DFT results

| Crystal | Space group | Case | Method | Result | expt. |
|---|---|---|---|---|---|
| V₃MoN₄ | P6̄m2 | - | PBEsol | phonon-limited resistivity at 300 K along the best direction 7.69 μΩ cm; ratio of the highest to the lowest resistivity by direction 1.41; phonon-limited resistivity at 77 K by Ziman's formula 0.24 μΩ cm; rise of the phonon-limited resistivity with temperature at 300 K 0.525 % per K; Drude lifetime of the electrons at 300 K 39.5 fs; plasma energy in PBEsol 3.60 eV | - |
| Li2AgAuS2 | C2/m | - | r2SCANh | theoretical band gap 2.3 eV | - |
| Co2B | I4/mcm | - | r²SCAN | volume 9 Å³/atom | volume = 8.85 Å³/atom (diffraction) |
| SrNiH₃(202̄1) slab | P6₃/mmc | no spin | r²SCAN | surface energy 0.8 J/m2 | - |
| Ba3CaCe4P8 | R-3m | temperature: 300 | Boltzmann equation in PET-OMat, on a structure that the potential relaxed and DFT didn't | mean lattice thermal conductivity at 300 K by the Boltzmann equation in a learned potential 3.56 W/(m K); lattice thermal conductivity in its best direction at 300 K by the Boltzmann equation in a learned potential 4.17 W/(m K); lattice thermal conductivity in its worst direction at 300 K by the Boltzmann equation in a learned potential 3.25 W/(m K); ratio of the best direction's lattice thermal conductivity to the worst's at 300 K by the Boltzmann equation in a learned potential 1.28; mean lattice thermal conductivity with one isotope of each element at 300 K by the Boltzmann equation in a learned potential 3.57 W/(m K); mean width of the phonons, as a share of their frequency, at 300 K by the Boltzmann equation in a learned potential 1.73 % | - |
| Rb2InGaTe4 | I-42m | - | r2SCAN+rVV10 | shear modulus 13 GPa; Young's modulus 33 GPa | - |
| BiRhTe | P2₁3 | temperature: 300 | r²SCAN | lattice thermal conductivity in its best direction at 300 K by the Boltzmann equation in r2SCAN 9.63 W/(m K); mean lattice thermal conductivity with one isotope of each element at 300 K by the Boltzmann equation in r2SCAN 9.76 W/(m K); share of the heat-carrying phonons' scattering that is by four-phonon collisions at 300 K by the Boltzmann equation in r2SCAN 3.5 %; free path beyond which half of the heat is carried at 300 K by the Boltzmann equation in r2SCAN 119.3 nm; lattice thermal conductivity along a at 300 K by the Boltzmann equation in r2SCAN 9.63 W/(m K); lattice thermal conductivity along b at 300 K by the Boltzmann equation in r2SCAN 9.63 W/(m K) | - |
| MgHfSb₂O₈ | Immm | temperature: 300, grain: 20 | Boltzmann equation in PET-MAD, on a structure that the potential relaxed and DFT didn't | mean lattice thermal conductivity in grains of 20 nm at 300 K by the Boltzmann equation in a learned potential 6.40 W/(m K) | - |
| CaMgAl₄C₄ | P2/m | wavelength: 405, thickness: 400, diameter: 20, bias: 0.8, gap: HSE06, bands: semilocal | AMSET (on r2SCAN's bands) | mobility of electrons in the photodiode 130.7 cm²/(V s); mobility of holes in the photodiode 49.2 cm²/(V s) | - |
| Li₄MgZn₁₂Al₁₂ | I4̄3m | - | r²SCAN | theoretical band gap 0.0 eV | - |
| RaPo | P6₃/mmc | - | r²SCAN | net magnetic moment 0.0 μB/atom | - |
| Cs₃VTe₄ | Pnma | temperature: 300 | Boltzmann equation in r2SCAN+rVV10 | mean lattice thermal conductivity at 300 K by the Boltzmann equation in r2SCAN 0.18 W/(m K); lattice thermal conductivity in its worst direction at 300 K by the Boltzmann equation in r2SCAN 0.17 W/(m K); ratio of the best direction's lattice thermal conductivity to the worst's at 300 K by the Boltzmann equation in r2SCAN 1.18; mean width of the phonons, as a share of their frequency, in r2SCAN with dispersion forces at 300 K 6.8 %; share of the lattice thermal conductivity that is tunnelling between modes in r2SCAN with dispersion forces at 300 K 59 % | - |